* In3GaP4 in P-43m: DFT (r2SCAN) calculated band gap 1.05 eV [observed: In0.75Ga0.25P (P63mc): band gap = 1.6 eV (nanostructure, 10 K, photoluminescence assigned to band-to-band emission)]
* trigonal Ge1 Sb2 Te7 Y2 in P3m1: HSE06@PBE calculated band gap 0.77 eV
* WMoS4, sheet, on the lattice of WMoSe4: PBE0@PBE calculated band gap 2.19 eV
* AlSb in F-43m, -3% biaxial strain in the (001) plane: GW (G₀W₀@PBE) calculated band gap 1.36 eV [observed: unstrained AlSb (zincblende, F-43m): band gap = 1.62 eV]
* Mg2GaAl3O8 in Cm, +1.5% uniaxial strain along [010]: DFT-LDA calculated band gap 3.35 eV
* tausonite (SrTiO3), uniaxial [111] strain of +0.5%: rev-vdW-DF2 calculated band gap 1.76 eV [observed: unstrained SrTiO3 (cubic perovskite, Pm-3m): band gap = 3.3 eV (indirect, approximate)]
* orthorhombic Li1 Na1 Sb2 Se4 in Pmm2, uniaxial [001] strain of -1%: mBJ (remark: doubtful: the run may have ended in a false, metastable or unconverged electronic or spin state) calculated band gap 0.41 eV
* rhombohedral Ga1 N5 Sc3 Y1 in R3m: DFT (PBEsol) calculated band gap 0.27 eV
* MgZr11Si8 in P4/m: DFT (PBE) calculated band gap 0.00 eV
* CdIn2Se4 in P-42m, +0.5% biaxial strain in the (001) plane: DFT (PBEsol) calculated band gap 0.86 eV [observed: unstrained CdIn2Se4 (α, P-42m): band gap = 1.55 eV (indirect, photoconductivity)]
* Nb2O5 in P21/m, +2.4% uniaxial strain along [100], other dimensions held: HSE06@PBE calculated band gap 4.60 eV [observed: Nb2O5 (phase not stated): band gap = 3.4 eV (n-type)]
* InSbSe2Te in R3m, -2% biaxial strain in the (0001) plane: HSE06@PBE (remark: doubtful: the step to a band edge, which was taken from another method's bands, may not hold here) calculated band gap 0.38 eV